First-principles data

| compound | space group | method | remark | result | observed |
|---|---|---|---|---|---|
| K7P3 | R-3m, #166 | r²SCAN+rVV10 | - | E_form -0.39 eV/atom | - |
| As3CoCuMgZn2 | Pmm2, #25 | r²SCAN+rVV10 | - | E_form -0.20 eV/atom | - |
| C3FeTh4 | Amm2, #38 | DFT (r2SCAN) | - | volume 19.4 Å3/atom | - |
| Fe3GeNb4 | Im-3m, #229 | DFT (r2SCAN) | the magnetic order is undecided | magnetization M 0.00 μB/atom | - |
| cadmium(II) fluoride | P4_2/mnm, #136 | DFT (r2SCAN) | - | bulk modulus B 68 GPa | CdF2 (fluorite, Fm-3m): bulk modulus = 105.4 GPa (295 K, adiabatic, ultrasonic pulse) |
| CuO5Sc3 | P6_3/mmc, #194 | DFT (r2SCAN) | - | magnetization M 0.00 μB/atom | - |
| Mg2CoRh5B2 | P4/mbm | DFT (r2SCAN) | - | density 8.50 g/cc; energy above the convex hull of competing phases -45 meV atom⁻¹; atomization energy per atom 5.29 eV/atom; total density of states (TDOS) at EF 0.43 per eV per atom | - |
| Al2Co3Fe3Ta3Zn | Imm2, #44 | DFT (r2SCAN) | - | calculated band gap 0.00 eV | - |
| CrO7V3 | P-1, #2 | r²SCAN+U | - | density 4.75 g/cc; energy above the convex hull of competing phases 12 meV atom⁻¹ | - |
| GaMn3NbZr | P-3m1, #164 | DFT (r2SCAN) | - | bulk modulus B 97 GPa | - |
| tetragonal spinel CoO4V2 | - | r²SCAN+U | - | maximum local magnetic moment 2.47 μB; magnetic polarization J 0.16 T; energy advantage of parallel spin alignment over the best alternative arrangement -55 meV per magnetic atom | CoO4V2 (spinel, Fd-3m): saturation moment per atom = 0.171 μB; CoO4V2 (spinel, ferrimagnetic, Fd-3m): ordered moment = 3.05 μB (for Co, 5 K, neutron diffraction) |
| Al3Ga4H4K8MnO20 | P1, #1 | DFT (r2SCAN) | - | shear modulus of elasticity 20 GPa; elastic modulus 51 GPa | - |